Computed values

According to r²SCAN+D3(BJ), P substituting for S (next to 3 W) in TaWS2Se2 in P3m1 (12.5% P) (remark: doubtful: the cells may differ in a second way, such as a distortion that only some of them made, so their differences needn't come from the stated change) has a mean density of states in a window of roughly ±0.4 eV centred on EF of 0.411 states/eV per atom. According to r²SCAN+D3(BJ), WN in P3m1 has a mean density of states in a window of roughly ±0.4 eV centred on EF of 0.625 states/eV per atom. At the r2SCAN level, Rb incorporated on the Cs sublattice in CsCd4As3 in P4/mmm (site fraction 1/4) shows a substitution energy of 0.2 eV. At the r2SCAN level, the (001) surface of rock-salt RbF in Fm-3m (17.2 Å film) shows a computed Eg (direct) of 5.747 eV. Measurements on bulk RbF (rock salt, Fm-3m) find a band gap of 10.3 eV (mostly low-temperature values). According to LDA, a two-dimensional crystal of Ta2PdS6 in C2/m (layer count 1) has a work function Φ of 5.8 eV. According to r²SCAN+rVV10, a neutral Mo vacancy (site 2 of 4) in Mo4SSeTe6 in P3m1 (36-atom supercell) (remark: doubtful: the moment doesn't fit the electron count, so bands are partly filled on this k-mesh) has a total spin magnetic moment of the cell of 0.507 μ_B and a maximum local spin moment of 0.049 μ_B. At the PBEsol level, W substituting for Nb in Nb in Im-3m (1 in 32) (remark: doubtful) shows a substitution energy of -0.1 eV. According to LDA, the Mg2PtSi(10-10) surface in P6_3/mmc (film thickness 3.7 Å) has a work function Φ of 2.8 eV. According to PBEsol, SnSi2 in I4/mmm has a mean density of states in a window of roughly ±0.4 eV centred on EF of 0.440 states/eV per atom. At the rev-vdW-DF2 level, the PdSeS(010) surface in Pca2_1 (film thickness 17.6 Å) shows a computed energy band gap of 0.0 eV. In experiments on bulk PdSeS (alloy, Pbca), the band gap is 0.65 eV. According to PBEsol, the (100) surface of Si3C2Ge in I-4m2 (9.8 Å film) has a work function Φ of 4.5 eV. According to PBE, Ga incorporated on the Co sublattice in V3Co in Pm-3n (25% Ga substitution) has a mean density of states in a window of roughly ±0.4 eV centred on EF of 1.128 states/eV per atom. At the r2SCAN level, Mg3Cd2Be2ZnS8 in P2 shows an electron effective mass of 0.26 m_e. At the r²SCAN+D3(BJ)-ATM level, a neutral Ga interstitial in GaAlN2 in Cm (48-atom cell) shows a total spin magnetic moment of the cell of 1 μ_B and a maximum local spin moment of 0.073 μ_B. According to RPBE, Pd6SiGe2 in P-6 (remark: doubtful: it includes the strain energy of another functional's geometry) has an excess enthalpy over a mechanical mixture of P-62m Pd2Ge and P-62m Pd2Si of 4.400 meV/atom. According to PBEsol, BiSbMnFeO6 in R3 has a formation energy from the elements of -1.4 eV per atom. According to PBE, S incorporated on the N sublattice (next to 3 Hf and 3 Nb) in HfTaNb2N4 in P3m1 (site fraction 1/16) (remark: doubtful: it includes the strain energy of another functional's geometry) has a substitution energy of 3.3 eV. According to PBE, LiMnAs in P4/nmm has a mean density of states in a window of roughly ±0.4 eV centred on EF of 0.127 states/eV per atom and a maximum local spin moment of 4.076 μ_B. Experiment gives it an ordered moment of 3.72 μB (tetragonal, antiferromagnetic, for Mn, 1.6 K, neutron powder diffraction). At the PBEsol level, S incorporated on the As sublattice (site 2 of 5) in In4Ga2PAs5 in P3m1 (site fraction 1/15) shows a unit-cell edge length a of 4.184 Å, a unit cell dimension c of 20.56 Å, a mean dopant–neighbour distance over the 4 closest atoms of 2.621 Å and a volumetric strain based on volume per atom of 0.337 %. According to HSEsol, Te incorporated on the Se sublattice in ZrSSe in Imma (site fraction 1/8) has a computed largest energy gap near the Fermi level of 0.484 eV and a computed HOMO-LUMO gap of 0.484 eV. Measurements on ZrSSe (P-3m1) find a band gap of 1.46 eV (single crystal, n-type, approximate). According to r2SCAN, face-centered cubic Ag has a mean density of states in a window of roughly ±0.2 eV centred on EF of 0.264 states/eV per atom and a ⟨vF⟩ of 14.52 10⁵ m/s. At the r²SCAN+D3(BJ) level, a two-dimensional crystal of H2CdO2 in P-3m1 (2-layer) shows an electron affinity of 2.0 eV. According to PBE, the LaAlO3(100) surface in I4/mcm (film thickness 5.4 Å) has an electron affinity of 2.1 eV. At the PBEsol level, GeSi3 in Pmc21 shows a formation energy from the elements of 0.0 eV per atom. According to PBEsol, the (001) surface of FeAsS in P21/c (10.5 Å film) (remark: doubtful) has a work function Φ of 4.9 eV. At the PBE level, GeSiO4 in P21 shows a unit-cell edge length a of 5.032 Å, a lattice parameter b of 8.511 Å, a unit cell dimension c of 5.141 Å, a density ρ of 2.848 g/cm³, an average nearest-neighbor distance ⟨dNN⟩ of 1.643 Å and a lattice parameter β (conventional cell) of 119.3 °. At the PBEsol+D3(BJ) level, the corundum-type In2O3(0001) surface in R-3c (film thickness 9.8 Å) (remark: doubtful: it includes the strain energy of another functional's geometry) shows a surface energy of 1.6 J/m². According to PET-OMat-S (machine-learned potential), Nb incorporated on the Zr sublattice in ZrTiN2 in R-3m (site fraction 1/7) has a substitution energy of 1.4 eV. At the PBEsol level, a neutral O interstitial in Zr in Fm-3m (27-atom cell, from the pure elements) shows an energy of formation of -5.7 eV. According to LDA, fcc Cu has a mean density of states in a window of roughly ±0.2 eV centred on EF of 0.298 states/eV per atom and a ⟨vF⟩ of 10.93 10⁵ m/s. According to PBE+D3(BJ), Pt2SSe2Te in P3m1 has a formation energy from the elements of -0.4 eV per atom. At the r2SCAN level, the alpha-GaN(10-10) surface (film thickness 11.0 Å) shows an ionization potential of 6.0 eV. Experimentally, GaN (P63mc) has an ionisation energy of 7.5 eV (p-type; sum of electron affinity and band gap).